First-principles data

ordered MgMn2S2.5Se0.5 (P3m1) by MACE-MPA-0 (machine-learned potential) (remark: without LO-TO splitting) => highest phonon wavenumber at q = 0 (without LO–TO splitting) 332 1/cm
cadmium lead oxide CdPbO2, ultrathin sheet by DFT (PBE) (remark: without LO-TO splitting) => highest phonon wavenumber at q = 0 (without LO–TO splitting) 476 1/cm
intermetallic TiMo3 (Cmmm) by DFT (PBEsol) (remark: without LO-TO splitting) => highest phonon wavenumber at q = 0 (without LO–TO splitting) 260 1/cm
zirconium molybdenum nitride ZrMoN2 (P-3m1) by DFT (LDA) (remark: without LO-TO splitting) => highest phonon wavenumber at q = 0 (without LO–TO splitting) 588 1/cm
In2PAs (P-4m2) by DFT (PBE) (remark: without LO-TO splitting) => highest phonon wavenumber at q = 0 (without LO–TO splitting) 279 1/cm
Cs2Zn3N2O (P6/mmm) by MACE-MPA-0+D3(BJ) (machine-learned potential) (remark: without LO-TO splitting) => highest phonon wavenumber at q = 0 (without LO–TO splitting) 785 1/cm
iron bromide FeBr2, ultrathin sheet by DFT (LDA) (remark: without LO-TO splitting) => highest phonon wavenumber at q = 0 (without LO–TO splitting) 250 1/cm
Se (Pmma), +3% biaxial strain in the (001) plane by PBE+D3(BJ) (remark: doubtful: it relaxed to a cell whose proportions differ from the given one's by over 8%; without LO-TO splitting) => highest phonon wavenumber at q = 0 (without LO–TO splitting) 174 1/cm [expt.: unstrained Se (trigonal, P3121): highest zone-centre phonon = 237 cm⁻¹ (A1 mode, Raman scattering)]
B2 ScAl (Pm-3m), -2.4% biaxial strain in the (001) plane by DFT (PBEsol) (remark: doubtful: differences from other cells or methods may come from unequal k-meshes, smearings or other settings; without LO-TO splitting) => highest phonon wavenumber at q = 0 (without LO–TO splitting) 295 1/cm
cadmoselite (CdSe) by PET-MAD-S 1.6 (machine-learned potential) (remark: without LO-TO splitting) => highest phonon wavenumber at q = 0 (without LO–TO splitting) 183 1/cm
B5 N3 Sb2 (R3m) by PET-MAD-S 1.6 (machine-learned potential) (remark: without LO-TO splitting) => highest phonon wavenumber at q = 0 (without LO–TO splitting) 1143 1/cm
Al4Se3S (P3m1) by PET-OMat-S+D3(BJ) (machine-learned potential) (remark: without LO-TO splitting) => highest phonon wavenumber at q = 0 (without LO–TO splitting) 464 1/cm
cubic diamond (C) by DFT (PBEsol) (remark: without LO-TO splitting) => highest phonon wavenumber at q = 0 (without LO–TO splitting) 1306 1/cm [expt.: highest zone-centre phonon = 1333 cm⁻¹ (diamond, single crystal, confocal micro-Raman)]
magnesium tin selenide MgSnSe2 (P4mm) by DFT (LDA) (remark: doubtful; without LO-TO splitting) => highest phonon wavenumber at q = 0 (without LO–TO splitting) 266 1/cm
1T-TiS2 (P-3m1) by GFN1-xTB (tight binding) (remark: doubtful: it relaxed to a cell whose proportions differ from the given one's by over 8%; without LO-TO splitting) => highest phonon wavenumber at q = 0 (without LO–TO splitting) 312 1/cm
intermetallic RuCuAl4 (Cmmm) by DFT (PBEsol) (remark: without LO-TO splitting) => highest phonon wavenumber at q = 0 (without LO–TO splitting) 426 1/cm